First-principles data

SevenNet-0 (machine-learned potential) run on Zn3Al in C2/m, +1% biaxial strain in the (010) plane finished: V/N = 15.5 Å³ per atom
DFT (r2SCAN) run on CaZrGeO5 in C2/c, +1.6% biaxial strain in the (001) plane finished: V/N = 13.7 Å³ per atom
DFT (r2SCAN) run on Mg3BN3 in P63/mmc, -0.8% biaxial strain in the (10-10) plane finished: V/N = 12.3 Å³ per atom [measured: unstrained Mg3BN3 (P63/mmc): volume 12.46 Å³/atom (diffraction)]
DFT (PBEsol) run on InAl4SbAs4 in Imm2 finished: V/N = 25.0 Å³ per atom
optB86b-vdW run on FrBaF3 in R3c finished: V/N = 25.0 Å³ per atom
PET-OMAD-S (machine-learned potential) run on Ag2Au in Cmcm finished: V/N = 16.7 Å³ per atom
r2SCAN+SOC run on Ga4BP4Sb in R3m finished: V/N = 20.1 Å³ per atom
DFT (r2SCAN) run on BeAlGaTe3Se in P1 finished: V/N = 27.4 Å³ per atom
PET-MAD-S 1.6 (machine-learned potential) run on Cd2Zn5O7 in R3m finished: V/N = 12.9 Å³ per atom
DFT (PBEsol) run on Ti3Pt3Sn2Si in P3m1 finished: V/N = 18.5 Å³ per atom
DFT (r2SCAN) run on SrNbNO2 in Ima2 finished: V/N = 13.2 Å³ per atom
MACE-MPA-0 (machine-learned potential) run on Hf5Mg in P4/mmm finished: V/N = 22.4 Å³ per atom
r2SCAN+D4 run on ordered InAs0.4Sb0.6 in Imm2, (001) plane strained biaxially by -3% finished: V/N = 31.1 Å³ per atom
PET-OMat-S (machine-learned potential) run on Cu3AsSe3S in R3m finished: V/N = 21.2 Å³ per atom
PET-OMAD-S (machine-learned potential) run on Ta2Nb4Mo3W3 in I4/mmm finished: V/N = 16.4 Å³ per atom
DFT (PBEsol) run on NbAg4 in I4/m, -1% biaxial strain in the (001) plane finished: V/N = 16.6 Å³ per atom